DFT results

* α-AlAsO4: PBEsol static k value 5
* KTlAl2F8 (Cmmm, orthorhombic), +2% biaxial strain in the (001) plane: PBEsol calculated direct gap E_g,dir 5.877 eV
* SnGe2Te3 (P3m1, trigonal): PBE average volume per atom 30 A^3/atom
* ScIn2YN4 (P3m1, trigonal), -1.5% biaxial strain in the (11-20) plane: MACE-MPA-0+D3(BJ) (machine-learned potential) energy relative to the unstrained structure 2.808 meV atom⁻¹, average in-plane stress (tensile positive) -1.853 GPa
* MnTe2 (Pa-3, cubic): PBEsol density of states within about 0.4 eV of the Fermi energy 0.893 states/eV per atom, spin polarization P close to the Fermi level -75.38 %, highest spin magnetic moment among all atomic sites 1.216 μ_B [expt.: ordered moment = 4.28 μB (for Mn, at 4 K)]
* PtNi3Si4 (Pm, monoclinic), on the lattice of PtNi3Ge4: PBE density of states within about 0.2 eV of the Fermi energy 0.343 states/eV per atom
* Re2SSe2Te (P-3m1, trigonal): PBE+D3(BJ) average volume per atom 20 A^3/atom
* BaSr2Ru3O9 (P4/mmm), -2% uniaxial strain along [100]: MACE-MPA-0 (machine-learned potential) energy relative to the unstrained structure 2.213 meV atom⁻¹, uniaxial stress (tension positive) -2.748 GPa
* TiVO4 (Pmn2_1, orthorhombic), +6.75% shear strain between [001] and [100]: PBEsol highest spin magnetic moment among all atomic sites 0.626 μ_B, energy relative to the unstrained structure 11.26 meV atom⁻¹, shear stress 3.327 GPa
* ScSbSe2Te (R3m, rhombohedral): r2SCAN+rVV10 (remark: doubtful: it includes the strain energy of another functional's geometry) E_form -1.0 eV atom⁻¹
* BaCaNb2O6 (P4/mmm, tetragonal): PBEsol mass per unit volume 5.823 g/cc, mean nearest-neighbour (NN) spacing 2.167 Å, cell parameter a 4.032 Å, unit-cell edge length c 8.054 Å, avg. NN distance at the Ba site (12 neighbors) 2.891 Å
* TiMo2ReS8 (Imm2, orthorhombic), -0.5% uniaxial strain along [100]: PBE+D3(BJ) longest Ti bond length in the first coordination shell 2.433 Å, mean ε_trans 0.095 %
* Bi2OSeCl2 (P-4m2, tetragonal), on the lattice of Bi2OSCl2: PBEsol calculated direct gap E_g,dir 1.546 eV
* Hf2ZrS6 (R-3, rhombohedral), +1.5% biaxial strain in the (0001) plane: PBE+D3(BJ) out-of-plane strain ε_⊥ for the (0001) orientation -0.606 %
* Ca2MgPdCd (Imm2, orthorhombic): PET-OMat-S (machine-learned potential) bulk modulus 40 GPa
* VAl3O6 (R3), -3% biaxial strain in the (0001) plane: rSCAN total magnetic moment per atom 0.2 μB per atom
* Cu2Sb-type Mn2Sb, -1.5% uniaxial strain along [001]: r2SCAN calculated bandgap energy 0.0 eV
* HfWB (P3m1, trigonal): r2SCAN average volume per atom 15 A^3/atom
* AlB2-type MgB2 (P6/mmm): MS2 calculated bandgap energy 0.0 eV [expt.: band gap = 0 eV (a metal, no gap)]
* CrGa2O4 (Fd-3m, cubic): PBEsol (remark: not the ground state; doubtful: it includes the strain energy of another functional's geometry) E_form -1.7 eV atom⁻¹
* TaNb2 (Fmmm, orthorhombic): PBE cell parameter a 3.311 Å, b-axis length 4.697 Å, unit-cell edge length c 14.06 Å, mass per unit volume 11.14 g/cc, mean nearest-neighbour (NN) spacing 2.868 Å, shortest Nb nearest-neighbour distance 2.868 Å
* AgGaSe2 (I-42d, tetragonal), on the lattice of AgGaS2: PBE mean nearest-neighbour (NN) spacing 2.395 Å, avg. NN distance at the Se site (4 neighbors) 2.437 Å
* Cu3Au-type PtCu3: PBE mass per unit volume 12.29 g/cc, mean nearest-neighbour (NN) spacing 2.641 Å, cell parameter a 3.735 Å, avg. NN distance at the Cu site (12 neighbors) 2.641 Å [expt.: a = 3.682 Å (ordered Cu3Au type)]
* CuSbTe2O8 (Pm): PBEsol calculated bandgap energy 0.0 eV
* PbSiC2 (P3m1, trigonal): PBEsol average volume per atom 14 A^3/atom
* GaNbS4 (P2/m), -1.5% biaxial strain in the (100) plane, other dimensions held: PET-OMAD-S+D3(BJ) (machine-learned potential) energy relative to the unstrained structure 4.296 meV atom⁻¹, average in-plane stress (tensile positive) -2.630 GPa
* InGaAlAs3 (P3m1, trigonal): HSE06 calculated direct gap E_g,dir 1.039 eV
* WMo (R-3m, rhombohedral): PBE average volume per atom 16 A^3/atom
* TiNbN2 (P-6m2), +2% uniaxial strain along [0001]: PBEsol density of states within about 0.2 eV of the Fermi energy 0.434 states/eV per atom, average band velocity magnitude at E_F 3.716 10⁵ m/s, energy relative to the unstrained structure 7.105 meV atom⁻¹, uniaxial stress (tension positive) 11.68 GPa
* TlYS2 (R-3m, rhombohedral), on the lattice of TlBiS2: GLLB-SC hole effective mass (harmonic mean over directions) 0.399 m_e
* Fe3Si (Pm-3m), on the lattice of Fe3Ge: PBEsol (remark: without LO-TO splitting) maximum zone-center phonon frequency (no LO-TO splitting) 318 1/cm
* InGaSb2 (P3m1, trigonal): PBEsol+D3(BJ) (remark: without LO-TO splitting) maximum zone-center phonon frequency (no LO-TO splitting) 218 1/cm